Simulation summary

Q: What does PET-OMAD-S (machine-learned potential) give for RbZnScBr6 (P312) (remark: without LO-TO splitting)?
A: The top zone-centre optical mode is 261 cm-1.

Experiment gives ZnO2 (Pa-3) a band gap of 4.6 eV (nanostructure, optical absorption).
Task: estimate the r²SCAN result for pyrite-type zinc peroxide.
Answer: calculated energy band gap 2.9 eV

Task: estimate the r2SCAN+D3(BJ) result for CdThBr₆ (cadmium thorium bromide) (C2/m, #12).
Answer: density 5.069 g/cc, mean nearest-neighbour distance 2.778 angstrom, a-axis lattice constant 6.934 angstrom, unit cell dimension b 11.87 angstrom, c 6.935 angstrom and lattice angle β of the conventional cell 108.9 °

Q: What does MACE-MPA-0 (machine-learned potential) give for PbCd3S2Te2 (P3m1)?
A: The heat of formation is -0.4 eV atom⁻¹.

Task: estimate the TASK result for KLiS (potassium lithium sulfide) (P-6m2, #187).
Answer: electron effective mass 0.44 m_e

Task: estimate the r2SCAN+D3(BJ)-ATM result for HfZr2SiO8 (P-42m).
Answer: average high-frequency dielectric constant 4.584, polarization-averaged long-wavelength refractive index 2.141 and refractive index difference ne − no -0.008

Q: What does GGA-PBEsol give for In2GaAlN4 (P3m1)?
A: The lowest zone-center optical phonon frequency (negative if imaginary) is 64.45 cm-1, the average lattice thermal conductivity at room temperature is 53.12 W m-1 K-1, the in-plane (⊥ c) lattice thermal conductivity at room temperature is 63.02 W m-1 K-1, the lattice thermal conductivity κL along c at room temperature is 33.32 W m-1 K-1 and the isotropic average of the lattice thermal conductivity tensor at room temperature in the absence of isotopic disorder is 53.99 W m-1 K-1.

Q: What does r²SCAN give for rhombohedral aluminum carbide (+5.4% shear deformation between [0001] and [11-20])?
A: The εs is 16.

Task: estimate the DFT-LDA result for the W-Rh-Pt-Ni compound WRhPtNi (I-4m2, #119).
Answer: average volume per atom 13 A^3/atom

Q: What does r²SCAN give for the Ca-La-Ir-Ru compound Ca₄La₄IrRu (I4/mmm, #139) (-0.5% (001) biaxial strain)?
A: The calculated energy band gap is 0.0 eV.

Task: estimate the GGA-PBEsol result for Ni₅GeSi (P4/mmm, #123).
Answer: B0 206 GPa

Task: estimate the SOGGA11 result for the Sr-Sc-Zn compound SrScZn₄ (Pmmm, #47).
Answer: D(E) averaged from about 0.2 eV below to about 0.2 eV above EF 0.725 states/eV per atom

Task: estimate the DFT-LDA result for InYAuAg (F-43m) (remark: doubtful).
Answer: average vF 7.765 10⁵ m/s

Task: estimate the DFT-LDA result for YAu2Zn3 (P6/mmm).
Answer: average volume per atom 17 A^3/atom

Task: estimate the PET-MAD-S 1.6 (machine-learned potential) result for CuNb₂Sb₃ (copper niobium antimonide) (P-4m2, #115) (-0.75% uniaxial strain parallel to [001]).
Answer: average volume per atom 20 A^3/atom

Task: estimate the HSE12s result for Hf4Cr (I4/m).
Answer: average volume per atom 21 A^3/atom